## V₅Ge₃B [P6₃/mcm]
r²SCAN results
largest local moment: 0.69 μ_B
net magnetization: 0.00 T
absolute spin polarisation at the Fermi level: 0.00 %
energy change from FM to the most stable non-FM ordering: -4 meV per magnetic atom

## α-Tl, spin-paired calculation
r²SCAN results
volume: 30.1 Å³ per atom
experiment: Tl (P63/mmc): volume 28.57 Å³/atom (297 K, diffraction)

## BaLaMgRuO₆ [I4̄]
HSE results
theoretical E_gap: 2.46 eV

## BaGd2O4 [Pnma]
HSE results
theoretical E_gap: 4.68 eV